DFT results

[GW (G0W0@PBE)] AlN (F-43m), -1.6% biaxial strain in the (110) plane: calculated band gap = 4.61 eV [expt.: unstrained AlN (zincblende, F-43m): band gap 5.34 eV]
[PET-OMAD-S (machine-learned potential)] MoTa₃ (P4/mmm), (001) in-plane biaxial strain of -0.75%: energy relative to the unstrained cell = 1.133 meV/atom, mean in-plane stress, positive in tension = -1.407 GPa
[DFT (PBE)] NiPdPtCo (P4mm): lattice constant a = 2.695 Å, lattice constant c = 7.354 Å, density = 13.03 g/cm³, mean distance to the nearest neighbour = 2.642 Å
[DFT (PBE)] α-alane (aluminum hydride), (0001) in-plane biaxial strain of -2.4%: energy relative to the unstrained cell = 1.608 meV/atom, mean in-plane stress, positive in tension = -1.353 GPa
[r2SCAN+rVV10] WPF (P6̄m2), at 3 GPa: density of states within about 0.2 eV of the Fermi level = 0.827 states/eV per atom
[MACE-MPA-0 (machine-learned potential)] Zn₄CdMg₃O₈ (Pm): formation energy = -1.95 eV/atom
[PBE+SOC] MoHfS₄, freestanding sheet: calculated band gap = 0.00 eV
[SevenNet-0 (machine-learned potential)] yttrium niobate (P4̄m2): lowest optical phonon at the zone centre (negative if imaginary) = -138.8 cm⁻¹
[r2SCAN meta-GGA] V₃TiO₆ (R3), (0001) in-plane biaxial strain of +0.5%: calculated band gap = 0.00 eV
[DFT (PBE)] Al₂ScInN₄ (P3m1), at 3 GPa (remark: without LO-TO splitting): highest zone-center phonon = 752 cm-1
[HSE06@PBE] w-boron nitride (P6₃mc), uniaxially strained by -1% along [11̄00]: calculated band gap = 6.46 eV [expt.: unstrained BN (phase not stated): band gap 5.9 eV (298 K)]
[r2SCAN meta-GGA] IrO2 (Pa-3): transverse speed of sound in a polycrystal = 3.500 km/s, elastic Debye temperature = 545.5 K
[DFT (PBE)] Cd3MgSe2Te2 (P3m1): volume = 32.3 Å³/atom
[DFT (PBE)] ordered GaSb₀.₇₅As₀.₂₅ (Cm), (001) in-plane biaxial strain of +2%: volume = 29.1 Å³/atom
[DFT-LDA] trinickel boride (Pnma), uniaxially strained by -2.4% along [010]: density of states within about 0.4 eV of the Fermi level = 0.887 states/eV per atom
[r2SCAN meta-GGA] RbNiCl3 (P63/mmc), +2% uniaxial strain along [0001], other dimensions held: mean distance to the nearest neighbour = 2.626 Å, shortest distance from Ni to its first shell of neighbours = 2.410 Å, longest distance from Ni to its first shell of neighbours = 2.410 Å
[r2SCAN+D4] trigonal selenium, (101̄0) in-plane biaxial strain of +1.6%: energy relative to the unstrained cell = 1.968 meV/atom, mean in-plane stress, positive in tension = 0.754 GPa
[DFT (PBE)] ordered Sn₀.₅Ge₀.₅O₂ (Cmmm), uniaxially strained by +0.8% along [100]: lattice constant a = 6.579 Å, lattice constant b = 6.652 Å, lattice constant c = 3.075 Å, density = 6.300 g/cm³, mean distance to the nearest neighbour = 1.958 Å, shortest distance from Sn to its first shell of neighbours = 2.056 Å
[DFT (PBEsol)] ordered Ta₀.₅Nb₀.₅W (P2/m), (001) in-plane biaxial strain of -1%: density of states within about 0.2 eV of the Fermi level = 0.667 states/eV per atom, energy relative to the unstrained cell = 3.339 meV/atom, mean in-plane stress, positive in tension = -3.176 GPa
[rSCAN] ordered Zr₀.₅Ti₀.₅Se₂ (I4̄m2): density of states within about 0.2 eV of the Fermi level = 0.152 states/eV per atom
[HSEsol] tungsten ditelluride, freestanding sheet (remark: doubtful: the step to a band edge, which was taken from another method's bands, may not hold here): electron affinity = 3.35 eV
[r2SCAN meta-GGA] SnHfSr₂O₆ (I4/m) (remark: doubtful): hole mass (harmonic mean over directions) = 2.279 m_e
[DFT (PBE)] Ga₂InP₃ (Cm): volume = 22.7 Å³/atom
[rVV10] ordered Hf₀.₅Zr₀.₅Se₂, freestanding sheet, +3% uniaxial strain along the shortest lattice vector, other dimensions fixed: ionization potential = 5.53 eV
[GFN1-xTB (tight binding)] MoW₂S₆ (Cm), (001) in-plane biaxial strain of +1.2%: volume = 17.4 Å³/atom
[DFT (PBE)] ordered Ga₀.₅In₀.₅N (Cmmm) (remark: doubtful: it includes the strain energy of another functional's geometry): formation energy = 0.09 eV/atom
[rVV10] hexagonal tungsten disulfide: density = 7.372 g/cm³, mean distance to the nearest neighbour = 2.443 Å, lattice constant a = 3.217 Å, lattice constant c = 12.46 Å, mean distance from the S site to its 3 nearest neighbours = 2.443 Å [expt.: density 7.5 g/cm³ (C7), a = 3.154 Å (2H)]
[HSE06@PBE] willemite-II silicon nitride, uniaxially strained by -2.4% along [111]: calculated smallest direct gap = 5.462 eV [expt.: unstrained Si3N4 (Fd-3m): band gap 4.85 eV (powder, soft X-ray emission and absorption)]
[revPBE+D3] arsenic telluride, freestanding sheet: formation energy = 0.12 eV/atom
[r2SCAN meta-GGA] CdPbS₂ (P3m1), at 4 GPa: electron effective mass = 0.40 m_e
[DFT (PBE)] SbAgSn2Al2 (P-6m2), at 1.5 GPa: change in volume = -2.513 %
[DFT (PBE)] SnAl₁₃Co₂ (Amm2): calculated band gap = 0.00 eV